First-principles data

crystal, space group, case, method, remark, result, experiment
TlLaO3, P63cm, "element: O, temperature: 1200, vacancies: 2", "PET-MAD corrected by r2SCAN, by classical dynamics", from a line fitted to a curved Arrhenius plot, "activation energy of O's diffusion with 2% of its sites empty, in dynamics under a potential corrected by DFT 0.92 eV", -
silver nickel oxide (AgNiO2), Pnma, -, DFT (r2SCAN), -, formation energy -0.7 eV/atom, -
CaYBO6C, P2/c, -, an estimate of Ce³⁺'s light (PBEsol ΔSCF and a learned potential's force constants), -, estimated Stokes shift of Ce³⁺ 0.16 eV; estimated width of each of Ce³⁺'s two emission bands at 300 K 167 meV, -
thallium rhenium oxide (TlReO4), Pbcn, -, r2SCAN+rVV10, -, shear modulus 7 GPa; Young's modulus 19 GPa, -
LiSi2BO6, I-42d, -, DFT (r2SCAN), -, volume 10 Å³/atom, LiSi2BO6 (P21): volume 11.12 Å³/atom (diffraction)
chalcopyrite ZnSiAs2, I-42d, -, HSEsol, -, volume 21 Å³/atom, -
lithium mercury aluminum sulfide (Li2HgAl2S5), C2, phosphorus-on-sulfur substitution, "the study of a defect (r2SCAN, against HSE06's band edges, with one trapped carrier's self-interaction removed)", -, "defect's formation energy in mid-gap, under the growth that favours it 1.11 eV", -
mercury aluminum boride (HgAl8B14), P-6m2, -, DFT (r2SCAN), -, density 4.36 g/cm³; energy above competing phases 52 meV/atom; cohesive energy 5.04 eV/atom; states at Fermi level 0.14 per eV per atom, -
magnesium nitride (Mg2N), P6_3mc, -, r2SCAN+rVV10, -, net magnetic moment 0.0 μB/atom, -
rubidium hafnium nitride (RbHf7N8), P-6m2, -, DFT (r2SCAN), -, volume 13 Å³/atom, -
GeSiO4, C2, -, DFT (r2SCAN), -, shear modulus 34 GPa; Young's modulus 81 GPa, -
Cd5Mg17CuTlS24, P1, -, r2SCANh, -, theoretical band gap 1.7 eV, -
lanthanum bismuth tin oxide (La2Bi4Sn6O21), Fdd2, -, DFT (r2SCAN), -, shear modulus 72 GPa; Young's modulus 183 GPa, -
Sr4Co3IrO12, Im-3m, -, DFT (r2SCAN), -, formation energy -1.9 eV/atom, -
aluminum titanium selenide (AlTi2Se4), Fd-3m, -, r2SCAN+rVV10, -, volume 22 Å³/atom, -
CsKSH2Se, P2_1/m, -, r2SCAN+rVV10, -, net magnetic moment 0.0 μB/atom, -
Cu3TiTe4, P-43m, -, r2SCAN+rVV10, -, formation energy -0.4 eV/atom, -
Y-Hf-W-Re compound YHf2WRe5, Cmcm, -, DFT (r2SCAN), -, theoretical band gap 0.0 eV, -
Rb3BAs2(010) slab, C2/c, -, r2SCAN+rVV10, -, surface energy 0.2 J/m2, -
Cu12AsSe3S2, P-1, -, DFT (PBEsol), -, net magnetic moment 0.0 μB/atom, -
Os2As3Se, C2/m, elements: metals, r2SCAN+rVV10, -, energy of the cheapest swap of two unlike atoms 4.73 eV, -
Mo19FeSi40, C222, -, DFT (r2SCAN), -, bulk modulus 216 GPa, -
beryllium zinc hydride (Be2ZnH6), Ibam, (110) facet, DFT (r2SCAN), -, surface energy 0.2 J/m2, -
Ni-Cu-Bi compound NiCuBi2, P-3m1, "(10-11) facet, without spin polarization", DFT (r2SCAN), -, work function 4.3 eV, -
Zr3ScC3N, R3m, -, DFT (r2SCAN), -, net magnetic moment 0.0 μB/atom, -
rubidium barium tantalum oxide (Rb2BaTa2O7), I4/mmm, -, DFT (r2SCAN), -, shear modulus 52 GPa; Young's modulus 133 GPa, -
Ta12CsGe3C6Cl6, P-62m, -, DFT (r2SCAN), -, formation energy -0.8 eV/atom, -
FeY2SbO7(031) slab, Imma, -, r2SCAN+U, may be polar, surface energy 1.3 J/m2, -
YBa26O26N, Fm-3m, -, r2SCAN0, -, net magnetic moment 0.0 μB/atom, -
BiLa3O4Se3(100) slab, Amm2, -, DFT (r2SCAN), -, surface energy 0.7 J/m2, -
ZnHfAsN, R-3m, -, "a learned potential, on a structure that the potential relaxed and DFT didn't", -, "volume by a learned potential, on a structure that it relaxed and DFT didn't 15.65 Å³ per atom; formation energy by a learned potential, on a structure that it relaxed and DFT didn't -0.952 eV per atom; energy above rivals by a learned potential, on a structure that it relaxed and DFT didn't 106 meV per atom", -
Ca4CN4, Pnma, -, hybrid DFT (HSE06), -, volume 16 Å³/atom, -